monoclinic Li2ThTe3 in C2/m, #12; DFT-HSE06; calculated band gap: 1.85 eV
ZrCuSiAs-type LaZnAsO; DFT-HSE06; calculated smallest direct gap: 1.35 eV; calculated E_g (with SOC): 1.24 eV; density: 6.41 g/cm3; energy above the convex hull of competing phases: -119 meV atom⁻¹; vs measured: band gap = 1.5 eV (tetragonal ZrCuSiAs-type, quoted from earlier work)
rhombohedral CaCdO2 in R-3m, #166; DFT-r2SCAN; modulus of rigidity (G): 60 GPa; Young's modulus E: 156 GPa
tetragonal Fe5Al6 in I4/mmm, #139; DFT-r2SCAN; Wulff-shape surface energy Σγ_hkl A_hkl/ΣA_hkl: 1.75 J m⁻²; equilibrium morphology flatness: 1.166; elongation of the crystal's equilibrium form: 1
tetragonal Ba16Ag8Sc7GaO32 in I4/mmm, #139, (0 0 1) facet; DFT-r2SCAN (remark: perhaps lowered by a distortion); surface formation energy: 1.11 J m⁻²
orthorhombic La3Pd4Ge4 in Immm, #71; DFT-r2SCAN; B_0: 101 GPa
orthorhombic AcTaO4 in Cmc21, #36; DFT-r2SCAN; E_f: -3.53 eV per atom
triclinic nickel(II) metavanadate (NiV2O6) in P-1, #2; DFT-r2SCAN; density: 4.42 g/cm3; energy above the convex hull of competing phases: -4 meV atom⁻¹; cohesive energy of the solid: 5.69 eV per atom